DFT results

r²SCAN+rVV10 predicts that a P dopant on an O site (P_O) in anatase-type zirconium oxide (1 in 20) has a M_tot per cell of 1 Bohr magnetons and a largest atomic spin magnetic moment of 0.399 Bohr magnetons. DFT-PBE gives AlBiLa₂O₆ (space group R3̄) an enthalpy of formation of -2.70 eV atom⁻¹. DFT (LDA) gives ordered Sn₀.₂Si₀.₈C (space group Cm) a lattice constant a of 10.46 angstrom, a b lattice parameter of 3.149 angstrom and a unit-cell parameter c of 7.736 angstrom. DFT-PBE gives ordered Ga₁.₅Al₀.₅O₃ (space group Cm) a calculated largest eigenvalue gap in the neighborhood of the Fermi level of 2.487 eV and a calculated electronic gap between occupied and empty levels of 2.487 eV. Measurements on Ga1.5Al0.5O3 (alloy, monoclinic beta, C2/m) find a band gap of 5.15 eV (film, XPS energy loss onset). DFT-PBE predicts that LiNaNb₂O₆ (space group R3) has a lattice constant a of 5.393 angstrom, a unit-cell parameter c of 14.00 angstrom, a density ρ of 4.402 g/cm3, a nearest-neighbor distance averaged over all atoms of 1.960 angstrom and an average nearest-neighbor distance around Nb (CN = 3) of 1.885 angstrom. DFT-r2SCAN gives a sheet of GeSb2Se4 (space group R3m) (1 layer) (remark: doubtful) an E_vac − E_CBM of 4.66 eV. DFT-PBE predicts that E-phase NiSiTi(001) surface (7.0 Å film) has a calculated band gap Eg of 0.00 eV. DFT-PBE gives GaHf (space group P6̄m2) a V/N of 19.6 Å^3/atom. Experimentally, GaHf (Pbcm) has a volume of 18.35 Å³/atom (diffraction). SevenNet-l3i5 (machine-learned potential) predicts that HgMgSeTe(112̄0) surface (space group R3m) (6.7 Å film) has a specific surface energy of 0.22 J/m^2. DFT-PBEsol predicts that the (11-20) surface of CdCrSe2 (space group R3m) (6.2 Å film) has a total magnetic moment per atom of 1.00 μB per atom. HSE06@PBE gives Al₂As₂GaP(112̄0) surface (space group P3m1) (5.9 Å film) an E_vac − E_CBM of 4.82 eV. rev-vdW-DF2 predicts that a sheet of HfSe₄W (space group Cm) (1 layer) has an enthalpy of formation of -0.69 eV atom⁻¹. DFT-HSE06 predicts that a sheet of BAs (space group Fmm2) (3 layers) has an E_vac − E_CBM of 4.22 eV. DFT-PBEsol predicts that Hf substituting for Ti (site 2 of 2) in ZrTi3Si8 (space group Cm) (1 in 6) has an average DOS within approximately ±0.4 eV of the Fermi level of 0.278 states/eV per atom. MS2 gives Al₇MoPt₃W (space group P312) an average DOS within approximately ±0.4 eV of the Fermi level of 0.425 states/eV per atom. DFT-r2SCAN gives NbW4 (space group I4/mmm) an average DOS within approximately ±0.2 eV of the Fermi level of 0.316 states/eV per atom. DFT-r2SCAN gives a neutral Ga vacancy (site 2 of 4) in In2Ga4AsSb5 (space group Pm) (24-atom cell, from the pure elements) a defect formation enthalpy ΔHf of 2.58 eV. SevenNet-l3i5 (machine-learned potential) predicts that Ni₃PdPt₂Si₃ (space group Amm2) has an enthalpy of formation of -0.56 eV atom⁻¹. PBE+D3(BJ) predicts that a sheet of ordered In₀.₅Ga₀.₅Te (space group Pm) (2 layers) (remark: doubtful) has an IP of 4.95 eV. DFT-r2SCAN gives ordered Sn₀.₅Si₀.₅O₂(010) surface (space group Cmmm) (12.9 Å film) a specific surface energy of 1.42 J/m^2. DFT-PBE predicts that neutral Li on the P site (Li_P) in BaLi₄P₂ (space group I4₁/amd) (28-atom cell, from the pure elements) (remark: doubtful: it includes the strain energy of another functional's geometry) has a defect formation enthalpy ΔHf of 4.13 eV. DFT-PBEsol gives IrO₄Ti(010) surface (space group P2₁/c) (4.8 Å film) a nearest-neighbor distance averaged over all atoms of 1.868 angstrom, a slab thickness between the outermost nuclei of 4.013 angstrom and a minimum interatomic distance of 1.791 angstrom. HSE06@PBE predicts that the (11-20) surface of PbSnSTe (space group R3m) (8.8 Å film) has an E_vac − E_CBM of 3.44 eV. RPBE gives the (110) surface of CoPd2Ni (space group Pmm2) (4.3 Å film) an electron work function of 4.82 eV. EAM (force field) predicts that FePd(112̄0) surface (space group R3̄m) (5.4 Å film) has a specific surface energy of 1.82 J/m^2. MACE-MPA-0 (machine-learned potential) gives neutral Y on the Sc site (Y_Sc) (site 2 of 4) in Al₂N₇Sc₄Y (space group Cm) (42-atom cell, from the pure elements) a defect formation enthalpy ΔHf of 0.86 eV. r²SCAN+D3(BJ)-ATM predicts that Ga₂NP (space group P3m1) has a V/N of 15.5 Å^3/atom. DFT-r2SCAN gives Ti3AlN4 (space group P3m1) a V/N of 11.7 Å^3/atom. DFT-PBEsol predicts that a neutral B interstitial in Hf2GaSb3 (space group P-4m2) (24-atom cell) has a displacement d_max of the most displaced host atom of 0.285 angstrom. DFT-PBEsol gives C49 titanium disilicide(001) surface (7.1 Å film) an average DOS within approximately ±0.2 eV of the Fermi level of 0.459 states/eV per atom. DFT (LDA) predicts that a sheet of skippenite (Bi₂Se₂Te) (space group R3̄m) (3 layers) has an IP of 5.46 eV. r²SCAN+D3(BJ) gives a sheet of P-copper tungsten sulfide (2 layers) an IP of 5.87 eV.